Simulation summary

With HSE06, we obtain for H-type lanthanum disilicate a lattice parameter a of 6.824 Å, a lattice parameter b of 6.897 Å and a cell parameter along the c axis of 12.53 Å. Experimentally, La2Si2O7 (P-1) has a = 6.811, b = 6.866, c = 12.502 Å (single crystal, single-crystal diffraction, on the paper's own axes).
Calculations on Pd2Ge (space group #157) with r²SCAN yield a lattice parameter a of 6.692 Å and a cell parameter along the c axis of 3.489 Å.
With r²SCAN, we obtain for Ir4Fe5 (space group #139) (remark: not the ground state) a lattice parameter a of 7.987 Å and a density of 14.61 g/cm³.
With r²SCAN, we obtain for NbVO4 (space group #113) a lattice parameter a of 4.679 Å and a cell parameter along the c axis of 6.036 Å.
Calculations on Sb substituting for Ge in YPdZnGe2 (space group I-4m2) (1 in 10) with r²SCAN yield a lattice parameter a of 4.136 Å, a cell parameter along the c axis of 10.77 Å, an average distance from the impurity site to the 5 nearest atoms of 2.686 Å and a change in average atomic volume of 2.495 %.
With r2SCAN+D3(BJ), we obtain for PtTe (space group #166) a lattice parameter a of 3.954 Å and a cell parameter along the c axis of 20.22 Å. In the lab, it shows a = 3.963, c = 19.983 Å (ZrCl type, monoclinic structure described in idealised rhombohedral symmetry, hexagonal axes).
With r²SCAN, we obtain for Ga3AlP2As2 (space group Cmm2) a lattice parameter a of 7.863 Å, a lattice parameter b of 7.867 Å and a cell parameter along the c axis of 5.569 Å.
With r²SCAN, we obtain for the Pb_Zn defect in ZnMoO4 (zinc molybdate) (space group #13) (1 out of 8) a lattice parameter a of 4.767 Å, a lattice parameter b of 5.819 Å, a cell parameter along the c axis of 4.913 Å, an average distance from the impurity site to the 6 nearest atoms of 2.385 Å and a change in average atomic volume of 4.206 %.
With r²SCAN, we obtain for the Si_In defect in orthorhombic perovskite lanthanum indate (1 out of 8) a lattice parameter a of 5.898 Å, a lattice parameter b of 8.209 Å, a cell parameter along the c axis of 5.716 Å, an average distance from the impurity site to the 6 nearest atoms of 1.855 Å and a change in average atomic volume of -1.710 %.
With PBEsol, we obtain for the Ce_Ti defect in cubic strontium titanium oxide (space group #221) (1 out of 8) a lattice parameter a of 3.958 Å, an average distance from the impurity site to the 6 nearest atoms of 2.115 Å and a change in average atomic volume of 5.279 %.
Calculations on Cu3AuBa2As4 (space group #21) with r²SCAN yield a lattice parameter a of 6.348 Å, a lattice parameter b of 6.364 Å and a cell parameter along the c axis of 10.25 Å.
Calculations on MgCrO4 (magnesium chromate) (space group #12) with HSE06 yield a lattice parameter a of 9.925 Å, a lattice parameter b of 9.144 Å and a cell parameter along the c axis of 6.739 Å.